DFT results

According to PBEsol, orthorhombic W2Re [Fmmm] (biaxially strained by +1% in the (001) plane) has a calculated band gap Eg of 0.00 eV. At the PBE level, orthorhombic KLaCrO4 [Cmcm] (Amm2 chemical order, 78% hetero-pairs) shows a calculated band gap Eg of 0.00 eV. At the HSE06 level, a sheet of InSbSeTe2 (on the lattice of BiSbSeTe2) shows a calculated band gap Eg of 1.11 eV. According to HSE06@PBE, tetragonal YGaAl2N4 [P-42m] has a calculated band gap Eg of 3.07 eV. According to HSE03, a sheet of HfSnZr2Te8 has a calculated band gap Eg of 0.00 eV. At the GLLB-SC level, monoclinic AsB3O6 [C2] (ε_[001] = +3%, uniaxial) shows a calculated band gap Eg of 6.98 eV. At the SCAN level, monoclinic In3Ag5O4 [C2/m] shows a calculated band gap Eg of 0.00 eV. At the vdW-DF-C09 level, tetragonal NaLaTi2O6 [P4/mmm] shows a calculated band gap Eg of 1.96 eV. According to PBE, hexagonal Ti6InSb [P-6m2] (at a pressure of 7.5 GPa) has a calculated band gap Eg of 0.00 eV. At the PBE0@PBE level, rhombohedral Li2TaNbO6 [R-3] shows a calculated band gap Eg of 5.50 eV. At the HSE06@PBE level, a sheet of ordered MoSe1.75S0.25 (biaxial strain ε∥ = -1%) shows a calculated band gap Eg of 2.03 eV. At the vdW-DF level, MnFePt3Ni3 [Pmm2] shows a calculated band gap Eg of 0.00 eV. At the HSE06@PBE level, monoclinic GaAl5P5As [Cm] shows a calculated band gap Eg of 2.20 eV. According to PBEsol, monoclinic SnGe2 [C2/m] (biaxially strained by +2% in the (001) plane) has a calculated band gap Eg of 0.00 eV. At the HSE06 level, monoclinic In2Ga3AlSb6 [Cm] (strained +3.6% in shear between [010] and [100]) (remark: doubtful: the step to a band edge, which was taken from another method's bands, may not hold here) shows a calculated band gap Eg of 0.00 eV. According to r2SCAN, hexagonal ordered NiP0.5As0.5 [P-6m2] (+3% (0001) biaxial strain, out-of-plane dimension fixed) has a calculated band gap Eg of 0.00 eV. At the GW (G0W0 from PBEsol) level, MgCdZnO3 [P3m1] shows a calculated band gap Eg of 2.40 eV. At the LDA level, trigonal SnVSeTe3 [P3m1] shows a calculated band gap Eg of 0.00 eV. According to r2SCAN, Sr2HfSiO6 [Fm-3m] has a calculated band gap Eg of 4.91 eV. At the HSE06 level, a sheet of ZrS2 (uniaxial ε = +1.5% along the shortest lattice translation) shows a calculated band gap Eg of 1.87 eV. According to HSE03, GeS2 [Pa-3] (on the lattice of SnS2) has a calculated band gap Eg of 0.00 eV. In the lab, unstrained GeS2 (phase not stated) shows a band gap of 3.4 eV. At the LDA level, trigonal InBN2 [P3m1] (at the lattice parameters of GaBN2) shows a calculated band gap Eg of 1.57 eV. According to PBE0, orthorhombic NaGaBr4 [Cmcm] has a calculated band gap Eg of 5.21 eV. According to GW (G0W0 from PBE), orthorhombic Zr3GeO8 [Immm] has a calculated band gap Eg of 3.46 eV. At the PBE+D4 level, wurtzite CuCl [P63mc] shows a calculated band gap Eg of 0.55 eV. Experimentally, CuCl (F-43m) has a band gap of 3.3 eV (approximate). According to HSE06@PBE, Ge3Si3N8 [P-6] (-3% uniaxial strain along [11-20], other dimensions held) has a calculated band gap Eg of 4.99 eV. According to optB86b-vdW, orthorhombic PbHfO3 [Amm2] (biaxially strained by -1.2% in the (100) plane) has a calculated band gap Eg of 2.68 eV. Measurements on unstrained PbHfO3 (perovskite, Pbam) find a band gap of 3.4 eV (optical measurement). At the GW (G0W0 from PBE) level, tetragonal ordered Sc0.5Al0.5N [P4/mmm] (at a pressure of 3 GPa) shows a calculated band gap Eg of 1.73 eV. According to PBEsol, trigonal GaAlBN3 [P3m1] has a calculated band gap Eg of 2.74 eV. At the LAK level, low-temperature 4H-SrMnO3 (remark: not the ground state) shows a calculated band gap Eg of 1.89 eV. Experiment gives SrMnO3 (4H hexagonal perovskite, P63/mmc) a band gap of 2.5 eV (film, UV-Vis transmission). At the LDA level, monoclinic Mg2SnSiN4 [C2] (at a pressure of 12 GPa) shows a calculated band gap Eg of 2.76 eV. According to HSE06, InGa3Se4 [P3m1] has a calculated band gap Eg of 1.44 eV.